DFT-r2SCAN gives VTaNb (No. 156) a DOS near E_F (about ±0.2 eV) of 1.464 states/eV per atom, a ⟨v_F⟩ of 3.060 10⁵ m/s, an isotropically averaged Drude plasma energy of 5.934 eV, an in-plane Drude plasma frequency of 5.831 eV, a Drude ħω_p (c-axis component) of 6.135 eV and a direction-averaged ρλ of 5.895 10⁻¹⁶ Ω m².

DFT-r2SCAN predicts that Au4Ag (I4/mmm) has a DOS near E_F (about ±0.2 eV) of 0.280 states/eV per atom, an isotropically averaged Drude plasma energy of 8.732 eV, an in-plane Drude plasma frequency of 9.057 eV, a Drude ħω_p (c-axis component) of 8.043 eV, a direction-averaged ρλ of 8.972 10⁻¹⁶ Ω m² and an in-plane ρ_0 × λ (⊥ c) of 8.332 10⁻¹⁶ Ω m².

DFT-PBEsol gives ScAuZn2 (No. 139) (constrained to the ScIrZn2 lattice) a DOS near E_F (about ±0.2 eV) of 0.471 states/eV per atom, a ⟨v_F⟩ of 4.537 10⁵ m/s, an isotropically averaged Drude plasma energy of 4.551 eV, an in-plane Drude plasma frequency of 4.476 eV, a Drude ħω_p (c-axis component) of 4.696 eV and a direction-averaged ρλ of 13.37 10⁻¹⁶ Ω m².

r2SCAN-L gives Li2Cu (No. 123) (constrained to the Ag2Cu lattice) a DOS near E_F (about ±0.2 eV) of 0.380 states/eV per atom.

r2SCAN+SOC gives Ba2Au2Sn (No. 71) (ε_biax = -3% in the (100) plane) a DOS near E_F (about ±0.2 eV) of 0.294 states/eV per atom, a total energy per atom referenced to zero strain of 11.25 meV per atom and an avg. in-plane stress (+ = tension) of -2.065 GPa.

DFT-PBEsol gives Ta4CSb2P (P-3m1) a DOS near E_F (about ±0.2 eV) of 0.476 states/eV per atom, an arithmetic mean of the Voigt and Reuss shear moduli of 74.95 GPa, an aggregate Young's modulus Y (VRH) of 196.3 GPa, an elastic stiffness coefficient c11 of 245.6 GPa, an elastic stiffness coefficient c12 of 109.5 GPa and an elastic stiffness coefficient c13 of 145.7 GPa.

r2SCAN+rVV10 predicts that Hf2Ge (No. 140) (under +1.5% shear between [001] and [110]) has a DOS near E_F (about ±0.2 eV) of 0.321 states/eV per atom.

HSEsol predicts that TaPd2P2 (No. 164) has a DOS near E_F (about ±0.2 eV) of 0.318 states/eV per atom.

Experiment gives unstrained TiSi2 (Fddd) a plasma energy of 4.2 eV (Drude fit to optical constants). DFT-PBEsol gives C54-TiSi2 (ε_biax = +1.6% in the (100) plane) a DOS near E_F (about ±0.2 eV) of 0.381 states/eV per atom, an isotropically averaged Drude plasma energy of 5.067 eV, a direction-averaged ρλ of 12.19 10⁻¹⁶ Ω m², a total energy per atom referenced to zero strain of 8.275 meV per atom and an avg. in-plane stress (+ = tension) of 5.758 GPa.

optB86b-vdW predicts that AuIn2 (I4/mcm) has a DOS near E_F (about ±0.2 eV) of 0.374 states/eV per atom.

DFT (LDA) predicts that MoRhPt (No. 107) has a DOS near E_F (about ±0.2 eV) of 0.764 states/eV per atom, a ⟨v_F⟩ of 5.085 10⁵ m/s, an isotropically averaged Drude plasma energy of 6.913 eV, an in-plane Drude plasma frequency of 7.851 eV, a direction-averaged ρλ of 6.636 10⁻¹⁶ Ω m² and an in-plane ρ_0 × λ (⊥ c) of 5.141 10⁻¹⁶ Ω m².

rSCAN gives ZrCoNiZn (No. 216) a DOS near E_F (about ±0.2 eV) of 0.810 states/eV per atom and a ⟨v_F⟩ of 3.179 10⁵ m/s.

LDA (VWN) gives Ag3Al (No. 221) a DOS near E_F (about ±0.2 eV) of 0.301 states/eV per atom and a ⟨v_F⟩ of 11.55 10⁵ m/s.

HISS+SOC predicts that Pd3AgCu2 (No. 123) has a DOS near E_F (about ±0.2 eV) of 0.177 states/eV per atom.

DFT-PBEsol predicts that MgFeO2 (No. 141) has a DOS near E_F (about ±0.2 eV) of 0.403 states/eV per atom, a near-E_F spin polarization of -81.62 %, an arithmetic mean of the Voigt and Reuss shear moduli of 79.74 GPa, an aggregate Young's modulus Y (VRH) of 207.1 GPa, an elastic stiffness coefficient c11 of 275.5 GPa and an elastic stiffness coefficient c12 of 115.1 GPa.

r2SCAN-L gives HfPdCuIn (No. 216) (+4.5% biaxial strain parallel to (110), zero out-of-plane strain) a DOS near E_F (about ±0.2 eV) of 0.440 states/eV per atom, a ⟨v_F⟩ of 5.006 10⁵ m/s, a total energy per atom referenced to zero strain of 58.65 meV per atom and an avg. in-plane stress (+ = tension) of 11.09 GPa.